With MACE-MPA-0 (machine-learned potential), we obtain for Ti2HfO5 (Cm) a formation energy of -3.19 eV/atom.
Calculations on HfPtP2Cl2 (P2/m) with DFT-PBE yield a formation energy of -0.45 eV/atom.
Calculations on trigonal CrHfN2 (P3m1) with DFT (r2SCAN) (remark: doubtful: it includes the strain energy of another functional's geometry) yield a formation energy of -1.04 eV/atom.
With PET-OMat-S (machine-learned potential), we obtain for cubic NbY (Pm-3m) a formation energy of 0.53 eV/atom.
Calculations on hexagonal dimolybdenum nitride (Mo2N) (P63/mmc) with LAK (remark: doubtful: it includes the strain energy of another functional's geometry) yield a formation energy of -0.29 eV/atom. Experiment gives Mo2N (I41/amd) a formation enthalpy of -81.9 kJ/mol (at 298 K, by combustion calorimetry).
With DFT-PBEsol, we obtain for Hg2SSe (P3m1) a formation energy of -0.18 eV/atom.
With DFT-PBEsol, we obtain for CuCrO2 (R-3m) (remark: not the ground state) a formation energy of -1.45 eV/atom. Measurements on it find a formation enthalpy of -670.8 kJ/mol (delafossite 3R, powder, 298 K, third-law analysis of literature emf data with measured heat capacity).
Calculations on Li2VTaO6 (R3) with DFT (r2SCAN) (remark: doubtful: it includes the strain energy of another functional's geometry) yield a formation energy of -2.71 eV/atom.
With DFT-PBE, we obtain for triclinic ordered In0.25Ga0.25Al0.5Sb (P1) (P1 configuration, 58% heteroatomic pairs) a formation energy of -0.14 eV/atom.
With DFT-PBE, we obtain for monoclinic C2N5Ti7 (C2/m) (C2/m configuration, 52% heteroatomic pairs) a formation energy of -1.58 eV/atom.
With TPSS, we obtain for hexagonal ordered W0.5Mo0.5Co3 (P-6m2) (remark: doubtful: it includes the strain energy of another functional's geometry) a formation energy of -0.07 eV/atom.
Calculations on monoclinic ordered MoS0.75Te1.25 (Cm) with optB88-vdW (remark: doubtful: it includes the strain energy of another functional's geometry) yield a formation energy of -0.48 eV/atom.